Simulation summary

[r²SCAN+rVV10] YRhGaSb3 [P-3m1]: D_calc = 7.14 g/cm³, formation energy with respect to competing phases = 104 meV/atom, energy of cohesion = 4.27 eV atom⁻¹, DOS at the Fermi level = 0.29 per eV per atom
[DFT-r2SCAN] Gd₂W₂O₉ [P2₁/c, No. 14]: D_calc = 8.51 g/cm³, formation energy with respect to competing phases = 0 meV/atom, energy of cohesion = 6.79 eV atom⁻¹
[DFT-r2SCAN] Mg₃B₂N₄ [P2/c, No. 13]: volume = 14.4 Å3/atom
[r²SCAN+rVV10] Co₂Zn₃Sb₄ [P1̄, No. 2]: volume = 18.1 Å3/atom
[SCAN] beryllium phosphide [P4̄2₁m, No. 113]: volume = 12.7 Å3/atom
[r²SCAN+rVV10] ScAlP [Cmme]: magnetization M = 0.00 μ_B/atom
[DFT-r2SCAN] YInW2N6 [Pmmm]: volume = 14.8 Å3/atom
[DFT-r2SCAN] Ti₄CoC₂ [Cmcm, No. 63]: D_calc = 5.30 g/cm³, formation energy with respect to competing phases = 94 meV/atom, energy of cohesion = 6.19 eV atom⁻¹, DOS at the Fermi level = 0.39 per eV per atom
[r²SCAN+rVV10] Cu₅InTe₄ [Cm, No. 8]: volume = 22.9 Å3/atom
[DFT-r2SCAN] AlF3 [R3m]: volume = 13.2 Å3/atom; vs expt.: AlF3 (R-3c): volume 10.90 Å³/atom (diffraction)
[HSE06+D3] MnRhO₂(SeO₃) [P2₁/c, No. 14]: calculated minimum direct band gap = 0.12 eV, D_calc = 5.86 g/cm³
[DFT-r2SCAN] FeRu₂B [P6₃/mmc, No. 194], (101̄2) facet: workfunction = 4.77 eV
[DFT-r2SCAN] Ta₄V₁₃Cr₃B₁₆ [Pmmm, No. 47] (remark: the magnetic order is undecided): maximum local magnetic moment = 2.40 μB, volume magnetization μ_0M = 0.03 T, absolute spin polarisation at the Fermi level = 4 %, lowest energy among non-FM spin configurations, referenced to FM = -183 meV per magnetic atom
[r²SCAN+rVV10] GeTeS [P21/c]: volume = 29.4 Å3/atom
[r²SCAN+rVV10] Mg2NiP2 [I-4m2]: volume = 19.0 Å3/atom
[DFT-r2SCAN] BiAlO₃ [P2₁2₁2₁, No. 19]: D_calc = 6.39 g/cm³, formation energy with respect to competing phases = 53 meV/atom, energy of cohesion = 5.13 eV atom⁻¹; vs expt.: BiAlO3 (perovskite, R3c): density 8.201 g/cm³ (from unit-cell volume)
[r²SCAN+rVV10] K₃TlAt₄ [P6₃/mmc, No. 194]: D_calc = 4.21 g/cm³, formation energy with respect to competing phases = 107 meV/atom
[r²SCAN+U] TaMo₂O₆ [Pna2₁, No. 33]: D_calc = 7.35 g/cm³, formation energy with respect to competing phases = 28 meV/atom
[r²SCAN+rVV10] Na₂Cd₃Se₂S₄ [C2, No. 5]: formation energy = -0.72 eV atom⁻¹
[r²SCAN+U] Cu₃Re₄O₁₂ [Im3̄, No. 204]: shear modulus = 97 GPa, Young's modulus (Y) = 257 GPa
[DFT-r2SCAN] Ta4Ge [I-4]: D_calc = 14.99 g/cm³, formation energy with respect to competing phases = 104 meV/atom, energy of cohesion = 7.30 eV atom⁻¹, DOS at the Fermi level = 0.69 per eV per atom
[r²SCANh] YMn₂CmO₃Te₂ [C222, No. 21]: calculated bandgap = 1.93 eV
[r²SCAN+rVV10] Cs₈AuTl₃In₈ [R3̄c, No. 167]: magnetization M = 0.00 μ_B/atom
[DFT-r2SCAN] Ca₂MgS₃ [C2/m, No. 12]: formation energy = -2.17 eV atom⁻¹